## ReLaRb₂N₄ [I4̄]
DFT-PBEsol results
remark: doubtful
hole effective mass mh* harmonically averaged over directions: 2.537 m_0

## Mn₂Ni₅Sb [I4/mmm]
PBEsol+DMFT results
max. long-lived d moment (PM state): 3.424 μB
largest instantaneous d-shell moment m_inst: 3.610 μB

## HfZr₃O₈ [Pmm2]
DFT-PBEsol results
cell parameter a: 3.579 angstrom
lattice parameter b: 7.155 angstrom
unit cell dimension c: 5.165 angstrom
mass density: 7.285 g/cc
mean distance to the closest neighbouring atom: 2.070 angstrom
distance from hafnium to the closest atom in its first coordination shell: 2.062 angstrom

## In₂Sr₄P [I4₁/amd]
MACE-MPA-0 (machine-learned potential) results
formation energy per atom: -0.5 eV per atom

## orthorhombic PbCsBr₃, -1.6% axial strain in the [010] direction
DFT-r2SCAN results
photon energy at which the absorption coefficient reaches 10 μm⁻¹: 4.204 eV
reflectivity at 589 nm: 12.51 %
refractive index at 589 nm: 2.094
extinction coefficient k at 589 nm: 0.000
refractive index at 193 nm: 1.256
extinction coefficient k at 193 nm: 1.489

## RhCo6Pt [P-6m2]
DFT-r2SCAN results
net magnetization: 1.6 μB/atom

## Ge₅S₂Se₂Te [R3m]
DFT-r2SCAN results
volume: 23 Å^3/atom

## Al₃Ni₃Ru₂Si₂ [Amm2], under biaxial strain of +3% in the (001) plane
DFT-r2SCAN results
density of states within about 0.2 eV of the Fermi energy: 0.331 states/eV per atom
elastic strain energy: 24.96 meV per atom
average in-plane normal stress (+ tensile, − compressive): 10.43 GPa

## Ga₂ZnIr₂Co₂Fe [P4mm]
DFT-PBEsol results
density of states within about 0.4 eV of the Fermi energy: 0.470 states/eV per atom
near-EF spin polarization: -9.79 %
max. atomic spin moment ms: 2.856 μB

## Cd₂Cu₂Ba₂O₅ [C2/m]
GAM results
electron effective mass m*: 0.46 m_0

## Cd₂BaRb₂Se₄ [C2/m]
vdW-DF-cx results
remark: doubtful: it includes the strain energy of another functional's geometry
formation energy per atom: -1.3 eV per atom

## ZrSrBaS₄ [I4mm]
SevenNet-l3i5 (machine-learned potential) results
lowest optical phonon frequency at Γ (imaginary shown as negative): -47.69 cm^-1

## BiSn₃Pt₄Ba₂ [P4̄m2]
DFT-HSE06 results
density of states within about 0.2 eV of the Fermi energy: 0.452 states/eV per atom

## PdSBr [C2/m], under biaxial strain of +1.5% in the (001) plane
GW (G₀W₀@PBE) results
calculated energy gap: 1.4 eV

## AlAg₂Ni₃ [C2/m]
DFT (LDA) results
remark: doubtful: it includes the strain energy of another functional's geometry
formation energy per atom: -0.1 eV per atom

## wolframite-type WMgO₄, -1.5% strain along [010], no Poisson relaxation
DFT-HSE06 results
electron effective mass m*: 2.40 m_0

## In₂Ni₄Au₃ [C2/m]
SevenNet-l3i5 (machine-learned potential) results
Hill-averaged shear modulus GH: 30.98 GPa
Hill-averaged Young's modulus: 86.96 GPa
Voigt-Reuss-Hill Poisson ratio ν_VRH: 0.404
aggregate compressional wave velocity VP: 3.898 km/s
transverse elastic wave velocity in the polycrystal: 1.567 km/s
ΘD (elastic): 212.2 K

## Au₂Ca₄O [P2₁/m]
DFT-r2SCAN results
density of states within about 0.4 eV of the Fermi energy: 0.422 states/eV per atom

## AgLaCaSSe₂ [Cmcm]
DFT-r2SCAN results
volume: 25 Å^3/atom

## body-centered cubic Ag₃PO₄
DFT-HSE06 results
volume: 14 Å^3/atom
observed: volume 13.68 Å³/atom (diffraction)

## TaNb₂VSi₄ [Pmmm], pressurized to 12 GPa
WC results
density of states within about 0.2 eV of the Fermi energy: 0.551 states/eV per atom

## C₆H₂Br₂N₂O [P2₁2₁2₁], pressurized to 3 GPa
BLYP+D3(BJ) results
electron effective mass m*: 3.53 m_0

## AlGaSc₂N₄ [P4mm]
DFT-HSE06 results
calculated energy gap: 1.4 eV

## AgCoMo₂ [Pmm2]
SevenNet-l3i5 (machine-learned potential) results
volume: 15 Å^3/atom